GGA-PBEsol gives Pd2CuIn [P-6m2] a density of 9.309 g/cm³, a mean distance to the nearest neighbour of 2.572 Å, a lattice constant a of 3.755 Å, a lattice constant c of 5.715 Å and a mean distance from the In site to its 6 nearest neighbours of 2.650 Å.

GGA-PBEsol predicts that FeAuB8 [C2/m] (remark: doubtful) has a density of 6.857 g/cm³, a mean distance to the nearest neighbour of 1.768 Å, a lattice constant a of 6.803 Å, a lattice constant b of 2.886 Å, a lattice constant c of 8.890 Å and a β of the conventional cell of 109.7 °.

GGA-PBEsol predicts that Mn2PI [R-3m] (remark: not the ground state) has a density of 6.413 g/cm³, a mean distance to the nearest neighbour of 2.464 Å, a lattice constant a of 3.691 Å, a lattice constant c of 17.63 Å and a mean distance from the I site to its 6 nearest neighbours of 3.001 Å.

GGA-PBEsol gives LaTi2TaO8 [I-4m2] a density of 5.783 g/cm³, a mean distance to the nearest neighbour of 1.881 Å, a lattice constant a of 7.025 Å, a lattice constant c of 6.326 Å and a mean distance from the Ti site to its 4 nearest neighbours of 1.815 Å.

GGA-PBEsol gives HfCrN2 [P3m1] a density of 8.721 g/cm³, a mean distance to the nearest neighbour of 1.980 Å, a lattice constant a of 3.322 Å, a lattice constant c of 5.150 Å and a mean distance from the Cr site to its 4 nearest neighbours of 1.950 Å.

r2SCAN+rVV10 gives NbHfSTe3 [P3m1] a density of 7.048 g/cm³, a mean distance to the nearest neighbour of 2.735 Å, a lattice constant a of 3.700 Å, a lattice constant c of 13.64 Å and a mean distance from the Hf site to its 6 nearest neighbours of 2.725 Å.

GGA-PBEsol gives ordered Pt2Ge0.75Si0.25 [Pmm2] a density of 16.48 g/cm³, a mean distance to the nearest neighbour of 2.461 Å, a lattice constant a of 4.313 Å, a lattice constant b of 6.035 Å, a lattice constant c of 6.994 Å and a mean distance from the Pt site to its first shell of neighbours of 2.809 Å.

GGA-PBEsol gives L12 MgAg3 a density of 8.511 g/cm³, a mean distance to the nearest neighbour of 2.884 Å, a lattice constant a of 4.079 Å and a mean distance from the Ag site to its 12 nearest neighbours of 2.884 Å. Experiment gives it a = 4.109 Å (diffraction).